First-principles data

Formula; Symmetry; Case; Theory; Remark; Result; experimental value
tetragonal HgNa2O2; I4/mmm; -; HSE06@PBE; -; calculated minimum vertical band gap 3.186 eV; -
cubic InCl; Fm-3m; -; PBEsol; -; average volume per atom 31 A^3/atom; InCl (P213): volume = 29.56 Å³/atom (diffraction)
zinc-blende BeSe; F-43m; -; GW (G0W0 from PBE); -; calculated energy gap 3.8 eV; band gap = 4.2 eV
cubic Na4IF3; Pm-3m; -; PET-OMAD-S (machine-learned potential); -; average volume per atom 20 A^3/atom; -
fluorite-type SrCl2; Fm-3m; -3% uniaxial deformation along [111]; r²SCAN; -; calculated energy gap 6.0 eV; unstrained SrCl2 (Fm-3m): band gap = 7.5 eV
Na; Im-3m; -; PBE; -; average volume per atom 37 A^3/atom; volume = 37.98 Å³/atom (78 K, diffraction)
Pd; -; under 6 GPa pressure; WC; -; "average DOS within approximately ±0.2 eV of the Fermi level 2.068 states/eV per atom; average Fermi velocity 3.067 10⁵ m/s; free-carrier plasma energy averaged over all directions 7.675 eV; ⟨ρλ⟩ (orientational average) 3.971 10⁻¹⁶ Ω m²"; Pd (Fm-3m) at ambient pressure: plasma energy = 6.5 eV (crystalline, Drude fit)
rock-salt CaS; -; -; PBE; -; average volume per atom 23 A^3/atom; volume = 23.03 Å³/atom (diffraction)
hexagonal GeS; P-6m2; -; LDA; -; "average DOS within approximately ±0.2 eV of the Fermi level 0.306 states/eV per atom; average Fermi velocity 7.340 10⁵ m/s"; -
cubic SnSc3C; Pm-3m; -; PET-OMAD-S (machine-learned potential); -; "aggregate compressional wave velocity V_P 6.600 km s⁻¹; polycrystalline transverse sound velocity 4.111 km s⁻¹; Debye temperature derived from elastic moduli 514.9 K"; -
TiSiC2; R3m; -; SevenNet-0 (machine-learned potential); doubtful: it relaxed to a cell whose proportions differ from the given one's by over 8%; average volume per atom 12 A^3/atom; -
ceria (CeO2); Fm-3m; -0.75% biaxial strain in the (001) plane; HSEsol; -; calculated minimum vertical band gap 3.692 eV; unstrained CeO2 (cubic fluorite, Fm-3m): smallest direct gap = 3.27 eV (powder, UV-vis absorption)
wurtzite CdS; P6_3mc; (0001) in-plane biaxial strain of +1%; PBE+D3(BJ); -; average volume per atom 25 A^3/atom; unstrained CdS (P63mc): volume = 25.12 Å³/atom (diffraction)
tetragonal NbTi2CN2; I4/mmm; -; PET-MAD-S 1.6 (machine-learned potential); -; lowest optical-branch frequency at the BZ center (negative for an imaginary mode) 170.9 cm⁻¹; -
orthorhombic CuTi; Pmma; -; PBE; -; "average DOS within approximately ±0.2 eV of the Fermi level 1.162 states/eV per atom; average Fermi velocity 2.650 10⁵ m/s; maximum local spin moment 0.000 μB"; -
hexagonal RuWHfC; P-6m2; -; PBEsol; -; "C33 513.3 GPa; C44 95.46 GPa; polycrystalline Poisson's ratio ν (Hill average) 0.303; aggregate compressional wave velocity V_P 5.411 km s⁻¹; polycrystalline transverse sound velocity 2.878 km s⁻¹; Debye temperature derived from elastic moduli 401.5 K"; -